DFT results

| Crystal | Space group | Case | experiment | Theory | Remark | Volume [Å³/atom] |
|---|---|---|---|---|---|---|
| orthorhombic CIN | Pmmn, No. 59 | - | - | SevenNet-l3i5+D3(BJ) (machine-learned potential) | doubtful: it relaxed to a cell whose proportions differ from the given one's by over 8% | 26.0 |
| trigonal Nb2Ti3V4 | P-3m1, No. 164 | - | - | PET-OMat-S (machine-learned potential) | - | 15.8 |
| In2Au4BiSb | Amm2 | -0.8% uniaxial strain along [010] | - | PBEsol | - | 21.7 |
| monoclinic AlAu3O6 | C2/m, No. 12 | - | - | PET-OMAD-S (machine-learned potential) | - | 12.1 |
| tetragonal AgZnNbO4 | I-4, No. 82 | biaxial ε_∥ = +0.75%, (001) plane | - | PET-OMat-S+D3(BJ) (machine-learned potential) | - | 16.7 |
| tetragonal Mn4CoIr3 | I4/mmm, No. 139 | - | - | MACE-MPA-0 (machine-learned potential) | - | 13.6 |
| monoclinic Rh3Co4Ni | Pm, No. 6 | - | - | PBEsol | - | 11.7 |
| cubic LiNbRuSi | F-43m, No. 216 | - | - | r²SCAN0 | - | 13.3 |
| trigonal CuAuNiSn2 | P3m1, No. 156 | - | - | PBEsol | - | 17.4 |
| trigonal MgGeTeO6 | P312, No. 149 | - | - | SevenNet-l3i5 (machine-learned potential) | - | 11.3 |
| α-germanium monosulfide | - | - | volume 20.54 Å³/atom (diffraction) | LDA | doubtful: it relaxed to a cell whose proportions differ from the given one's by over 8% | 19.0 |
| TiSb2O6F2 | P-3m1 | - | - | SevenNet-0+D3(BJ) (machine-learned potential) | doubtful: it relaxed to a cell whose proportions differ from the given one's by over 8% | 15.4 |
| orthorhombic In3Ga2As3Sb2 | Imm2, No. 44 | ε_[010] = +1.5%, uniaxial | - | r2SCAN | - | 28.9 |
| tetragonal BeCaO2 | I-42d, No. 122 | biaxial ε_∥ = +1%, (001) plane | - | PET-OMat-S (machine-learned potential) | - | 10.5 |
| triclinic C20H10F8O4 | P-1, No. 2 | - | volume 11.25 Å³/atom (203 K, diffraction) | LDA | - | 9.6 |
| orthorhombic Ta2Co3NiSi4 | C222, No. 21 | - | - | r2SCAN | - | 12.5 |
| monoclinic Li4CrFe3O8 | P2/m, No. 10 | - | - | rigid-ion Morse (force field) | - | 8.6 |
| tetragonal CrCo7 | P4/mmm, No. 123 | biaxial ε_∥ = -3%, (001) plane | - | PBEsol | doubtful | 10.0 |
| cubic lanthanum phosphide | Pm-3m, No. 221 | - | LaP (Fm-3m): volume 27.34 Å³/atom (diffraction) | r2SCAN | - | 24.3 |
| trigonal SbS | P-3m1, No. 164 | biaxial ε_∥ = -0.5%, (0001) plane | - | vdW-DF3-opt2 | - | 25.3 |
| hexagonal Zr3PdNiCuAl3 | P-6, No. 174 | - | - | r2SCAN | - | 16.7 |
| rhombohedral nitrogen | R-3c, No. 167 | P = 2 GPa | - | rev-vdW-DF2 | doubtful: the pseudopotential, basis or grid may have caused an error | 15.9 |
| GeSe | P63/mmc | at 2 GPa | GeSe (Pnma) at ambient pressure: volume 22.57 Å³/atom (diffraction) | r²SCAN+rVV10 | - | 21.7 |
| monoclinic Lu2AlNbO7 | Cm, No. 8 | biaxial ε_∥ = +0.8%, (001) plane | - | vdW-DF-cx | - | 14.3 |